[optB88-vdW] cubic BaB6 [Pm-3m, no. 221]: B0 = 147 GPa
[r²SCAN+D3] Ba2GdNbO6 double perovskite [I4/m, no. 87]: net magnetic moment μ = 0.70 μ_B/atom
[r²SCANh] orthorhombic Ag2CrO4: calculated Eg = 2.38 eV; vs measured: band gap 1.69 eV (orthorhombic, powder, 300 K, UV-vis diffuse reflectance)
[CAM-B3LYP] ZnTe [F-43m], on the r2SCAN+rVV10 structure: calculated minimum vertical gap between the valence and conduction bands = 4.68 eV; vs measured: band gap 2.26 eV (cubic, 300 K)
[HSE06] CdCr2S4 thiospinel, at the r2SCAN+D4 geometry (remark: on the structure from r²SCAN+D4): high-frequency dielectric constant = 7.32; vs measured: electronic permittivity 7.84 (spinel, 79 K)
[revPBE] 1T-PtS2 (remark: it relaxed far from the starting structure): a = 3.594 Å, unit-cell parameter c = 8.190 Å; vs measured: a = 3.543, c = 5.039 Å (Cd(OH)2 type, 293 K, X-ray powder diffraction)
[MACE-MPA-0 (a learned potential that was trained on PBE), at its own relaxed structure and not DFT's] Cu3Au-type PdAu3: ΔEf = -0.08 eV atom⁻¹; vs measured: PdAu3 (alloy, Fm-3m): formation enthalpy -32 kJ/mol (298 K, direct reaction calorimetry)
[BEEF-vdW] cubic HgTe [F-43m, no. 216]: a = 6.739 Å; vs measured: a = 6.429 Å (sphalerite, 298 K)
[r²SCANh] monoclinic GaCl3 [C2/m, no. 12]: a = 12.362 Å, cell length b = 6.952 Å, unit-cell parameter c = 7.200 Å, β = 126.53 degrees
[revTPSS] HgCr2Se4 [Fd-3m]: spin contribution to the Cr magnetic moment = 2.83 μ_B; vs measured: ordered moment 3 μB (for Cr, 2 K, saturation magnetization per Cr ion)
[revPBE+D3] orthorhombic BiNbO4 [Pnna, no. 52]: calculated minimum vertical gap between the valence and conduction bands = 3.15 eV; vs measured: BiNbO4 (P-1): band gap 3.36 eV (powder, diffuse reflectance)
[optB88-vdW] orthorhombic Cs2HgSe2 [Pbam, no. 55]: volume = 40.6 Å³/atom; vs measured: volume 39.83 Å³/atom (100 K, diffraction)
[r²SCAN with its own U and V] NiO [Fm-3m], on the r2SCAN+U structure: calculated Eg = 3.81 eV; vs measured: band gap 4.3 eV (rocksalt (cubic))
[LAK] orthorhombic PrScO3: ΔEf = -3.78 eV atom⁻¹
[r²SCAN+D4] hexagonal VB2: elastic tensor component C33 = 529 GPa, elastic tensor component C44 = 245 GPa, elastic tensor component C66 = 306 GPa
[SCAN] VMoO5 [P4/n]: a = 6.574 Å, unit-cell parameter c = 4.258 Å; vs measured: a = 6.608, c = 4.265 Å (diffraction)